Computed values

Task: estimate the HSE06+D3 result for CO (Pnma, orthorhombic) (at a pressure of 0.5 GPa).
Answer: mean atomic volume 19.8 Å³/atom

Task: estimate the r2SCAN result for FeCo2Pt5 (Cmmm, orthorhombic).
Answer: mean atomic volume 14.1 Å³/atom

Q: What does PBEsol give for Pt3CuGe6 (R-3m, rhombohedral) (uniaxial [0001] strain of +3%)?
A: The mean atomic volume is 17.5 Å³/atom.

Q: What does MEAM (force field) give for Cr3Fe (Cmcm, orthorhombic) ((001) in-plane biaxial strain of -1.6%)?
A: The mean atomic volume is 11.7 Å³/atom.

Q: What does MACE-MPA-0 (machine-learned potential) give for VMn2 (Fd-3m)?
A: The mean atomic volume is 11.7 Å³/atom.

Task: estimate the rev-vdW-DF2 result for PdAl2F8 (C2/m, monoclinic) (remark: doubtful).
Answer: mean atomic volume 14.3 Å³/atom

Q: What does LDA give for ZnGaAlS4 (I-4, tetragonal) (at a pressure of 1 GPa)?
A: The mean atomic volume is 19.4 Å³/atom.

Task: estimate the MACE-MPA-0 (machine-learned potential) result for YAlGeO5 (Pbam, orthorhombic).
Answer: mean atomic volume 11.0 Å³/atom

Q: What does r2SCAN give for SrMg2Sb2O8 (P-3)?
A: The mean atomic volume is 17.2 Å³/atom.

Q: What does r2SCAN give for ZrPd2In (P4/mmm, tetragonal)?
A: The mean atomic volume is 18.4 Å³/atom.

Task: estimate the MS-B86bl result for CoPdNi2Si4 (Pm, monoclinic).
Answer: mean atomic volume 12.5 Å³/atom

Q: What does PBEsol give for Fe3Ga (Pm-3n, cubic)?
A: The mean atomic volume is 11.6 Å³/atom.
Measurements on Fe3Ga (Pm-3m) find a volume of 12.45 Å³/atom (diffraction).

Task: estimate the PBEsol result for Li2TlGaSe4 (Aem2, orthorhombic).
Answer: mean atomic volume 25.0 Å³/atom

Q: What does PBEsol give for Ba2HfSTe2Se (Immm) (+0.8% biaxial strain in the (010) plane)?
A: The mean atomic volume is 31.9 Å³/atom.

Task: estimate the LDA result for zinc-blende ZnSe (F-43m).
Answer: mean atomic volume 21.5 Å³/atom
In the lab, it shows a volume of 22.55 Å³/atom (diffraction).

Task: estimate the PBEsol result for MgZn2Te3 (Imm2).
Answer: mean atomic volume 29.7 Å³/atom

Task: estimate the PET-OMat-S (machine-learned potential) result for CrMoN2 (P-3m1).
Answer: mean atomic volume 9.3 Å³/atom

Task: estimate the r2SCANh+SOC result for InAl4Sb2As3 (I-4m2, tetragonal).
Answer: mean atomic volume 26.3 Å³/atom

Task: estimate the PBEsol result for Ti5Mo3C2N2 (C2, monoclinic).
Answer: mean atomic volume 12.4 Å³/atom

Q: What does TM give for trirutile-type MgBi2O6 (uniaxial [110] strain of +3%)?
A: The mean atomic volume is 13.2 Å³/atom.

Task: estimate the PET-MAD-S 1.6 (machine-learned potential) result for Li2ZnTi3O8 (P2_13, cubic) ((001) in-plane biaxial strain of -0.8%).
Answer: mean atomic volume 10.3 Å³/atom

Q: What does SevenNet-0 (machine-learned potential) give for Pt2Co5Ni3 (P3m1, trigonal) (at a pressure of 5 GPa)?
A: The mean atomic volume is 11.8 Å³/atom.

Q: What does r2SCAN give for NiP (Cmcm, orthorhombic)?
A: The mean atomic volume is 12.3 Å³/atom.
In experiments on NiP (Pbca), the volume is 12.72 Å³/atom (diffraction).

Task: estimate the PBEsol result for CoNi4Al5 (P3m1, trigonal) ((0001) in-plane biaxial strain of -2.4%).
Answer: mean atomic volume 12.1 Å³/atom

Task: estimate the optB88-vdW result for Si2CP4 (Aea2).
Answer: mean atomic volume 21.3 Å³/atom

Task: estimate the HSE06 result for Na2AgAsS4 (I-4, tetragonal).
Answer: mean atomic volume 23.5 Å³/atom

Q: What does r2SCAN give for Ga2Ti2O7 (C2/m, monoclinic)?
A: The mean atomic volume is 12.0 Å³/atom.

Q: What does PBEsol give for CdMnSSe (Pmm2, orthorhombic) (antiferromagnetic order between adjacent (110) planes)?
A: The mean atomic volume is 23.6 Å³/atom.

Task: estimate the optPBE-vdW result for La2NAs (P4/nmm, tetragonal).
Answer: mean atomic volume 25.3 Å³/atom

Task: estimate the MS2 result for InAl3P3Sb (Pmm2, orthorhombic).
Answer: mean atomic volume 23.7 Å³/atom

Task: estimate the PBEsol result for PbSrPBr (R3m).
Answer: mean atomic volume 30.2 Å³/atom

Q: What does PBEsol0 give for LiBa2CuO4 (P4/mmm, tetragonal)?
A: The mean atomic volume is 14.7 Å³/atom.